First-principles data

According to r²SCAN, CaZr2SeO8 (Cmmm) (on the lattice of CaZr2TeO8) has a theoretical E<sub>g</sub>^dir of 1.843 eV. At the HSE06 level, Pb<sub>3</sub>SrNb<sub>2</sub>O<sub>9</sub> (P-3m1) (in the Ba<sub>3</sub>SrNb<sub>2</sub>O<sub>9</sub> lattice) shows a theoretical E<sub>g</sub>^dir of 3.846 eV. At the LDA (VWN) level, Mg4ZnO5 (I4/m) shows a theoretical E<sub>g</sub>^dir of 3.929 eV. At the revPBE0 level, AlSCl (P3m1) (+1.5% [1-100] uniaxial strain) shows a theoretical E<sub>g</sub>^dir of 5.897 eV. At the PBEsol level, Pb<sub>4</sub>ZnS<sub>3</sub>Se<sub>2</sub> (I4mm) shows a theoretical E<sub>g</sub>^dir of 0.766 eV. According to r²SCAN, ordered Ge<sub>0.3</sub>Si<sub>0.7</sub> (Imm2) (in the Sn<sub>3</sub>Si<sub>7</sub> lattice) has a theoretical E<sub>g</sub>^dir of 0.818 eV. According to DD-r2SCANH, Ga3AlPAs3 (Pmm2) (+3% biaxial strain in the (001) plane) has a theoretical E<sub>g</sub>^dir of 1.523 eV. At the r²SCAN level, Cd<sub>4</sub>SnSiO<sub>8</sub> (I-4) (in the Zn<sub>4</sub>SnSiO<sub>8</sub> lattice) shows a theoretical E<sub>g</sub>^dir of 1.295 eV. At the LDA (VWN) level, tin disulfide (SnS<sub>2</sub>) (R-3m) shows a theoretical E<sub>g</sub>^dir of 1.106 eV. When SnS2 (P-3m1) is measured, the smallest direct gap is 2.88 eV (optical measurement). At the DD-r2SCANH level, tetragonal scheelite bismuth vanadate (-1% biaxial strain parallel to (001)) shows a theoretical E<sub>g</sub>^dir of 3.587 eV. According to LDA, tetragonal CHN (at p = 6 GPa) has a theoretical E<sub>g</sub>^dir of 4.832 eV. According to HSE06, tin(II) bromide (SnBr<sub>2</sub>) (C2/m) (at p = 8 GPa) has a theoretical E<sub>g</sub>^dir of 2.020 eV. Measurements on SnBr2 (Pnma) at ambient pressure find a band gap of 3.4 eV (powder, 300 K, diffuse reflectance). According to AM05, RhGaS (Pmn21) (+2% uniaxial strain along [010]) has a theoretical E<sub>g</sub>^dir of 0.483 eV. At the HSE06+D3 level, nickel dioxide (NiO<sub>2</sub>) (P6<sub>3</sub>mc) (-0.75% biaxial strain parallel to (0001)) shows a theoretical E<sub>g</sub>^dir of 2.914 eV, a strain energy of 1.722 meV/atom and an average in-plane normal stress (+ tensile, − compressive) of -3.663 GPa. At the r²SCAN level, monoclinic RbK2NaBr4 (P2/m) (biaxially strained by -1.5% in the (001) plane) shows a theoretical E<sub>g</sub>^dir of 4.827 eV. According to GW (G0W0 from PBEsol), Ca<sub>6</sub>S<sub>5</sub>Se (C2/m) (-3% [100] uniaxial strain) has a theoretical E<sub>g</sub>^dir of 4.426 eV. According to r2SCAN0, Al<sub>4</sub>PAs<sub>2</sub>Sb (P-4m2) has a theoretical E<sub>g</sub>^dir of 2.478 eV. At the HSE06 level, BaMgTe<sub>2</sub> (R-3m) shows a theoretical E<sub>g</sub>^dir of 2.515 eV and a hole conductivity effective mass (directional harmonic mean) of 0.313 mₑ. According to rev-vdW-DF2, magnesium germanium nitride (MgGeN<sub>2</sub>) (R3m) (under uniaxial strain of +1% in the [0001] direction, other dimensions fixed) (remark: doubtful: the gap is so narrow that the bands may be crossed or inverted) has a theoretical E<sub>g</sub>^dir of 0.105 eV. Experiment gives MgGeN2 (Pna21) a band gap of 4.28 eV (film, optical transmittance). At the LDA level, tantalum pentoxide (Ta<sub>2</sub>O<sub>5</sub>) (Pmmn) (under uniaxial strain of +3% in the [010] direction, other dimensions fixed) shows a theoretical E<sub>g</sub>^dir of 2.688 eV. Experiment gives unstrained Ta2O5 (Amm2) a band gap of 4.0 eV (powder, diffuse reflectance). At the HSE06 level, CdZn<sub>3</sub>SeTe<sub>3</sub> (Amm2) shows a theoretical E<sub>g</sub>^dir of 1.772 eV and a hole conductivity effective mass (directional harmonic mean) of 0.241 mₑ. At the HSE06 level, In2GeTe (I-42d) (+0.8% biaxial strain in the (001) plane) shows a theoretical E<sub>g</sub>^dir of 0.395 eV. At the AM05 level, W2CuYO8 (P-1, #2) shows a theoretical E<sub>g</sub>^dir of 1.414 eV. According to vdW-DF-cx, Ba2LaTaO6 (C2/m) has a theoretical E<sub>g</sub>^dir of 3.690 eV.